{"compound": "Al₂CuRu₃", "space_group": "No. 123", "method": "hybrid DFT (HSE06)", "density of states within about 0.2 eV of the Fermi level [states/eV per atom]": 0.806}
{"compound": "CGeSi₃", "space_group": "No. 160", "method": "vdW-DF3-opt1", "density of states within about 0.2 eV of the Fermi level [states/eV per atom]": 0.118}
{"compound": "Ga2GeS", "space_group": "R-3m", "system": "on the lattice of Sc2GeS", "method": "DFT (LDA)", "density of states within about 0.2 eV of the Fermi level [states/eV per atom]": 0.436, "mean Fermi velocity [10⁵ m/s]": 8.303}
{"compound": "NiCoBaP₂", "space_group": "No. 119", "method": "DFT (r2SCAN)", "density of states within about 0.2 eV of the Fermi level [states/eV per atom]": 0.576, "spin polarisation near the Fermi level [%]": 13.40, "largest spin moment on one atom [μB]": 1.126}
{"compound": "In", "space_group": "I4/mmm", "system": "+3% biaxial strain in the (100) plane, other dimensions held", "experiment": "unstrained In (I4/mmm): plasma energy 10.9 eV (unrestricted Drude plus two-Lorentz fit)", "method": "DFT (PBEsol)", "density of states within about 0.2 eV of the Fermi level [states/eV per atom]": 0.440, "mean Fermi velocity [10⁵ m/s]": 15.13, "Drude plasma energy (mean over directions) [eV]": 10.10, "resistivity times mean free path, ρλ (mean over directions) [10⁻¹⁶ Ω m²]": 7.524, "mean in-plane stress, positive in tension [GPa]": 2.551}
{"compound": "Ca2PdCuAl4", "space_group": "Amm2", "method": "optB86b-vdW", "density of states within about 0.2 eV of the Fermi level [states/eV per atom]": 0.398}
{"compound": "ZrYTe", "space_group": "No. 129", "system": "constrained to the ScZrTe lattice", "method": "AM05", "density of states within about 0.2 eV of the Fermi level [states/eV per atom]": 0.535}
{"compound": "hexagonal SnMn₃", "experiment": "ordered moment 2.54 μB (single crystal, for Mn, single-crystal neutron diffraction at 300 K)", "method": "DFT (LDA)", "density of states within about 0.2 eV of the Fermi level [states/eV per atom]": 0.914, "spin polarisation near the Fermi level [%]": -31.61, "largest spin moment on one atom [μB]": 3.251}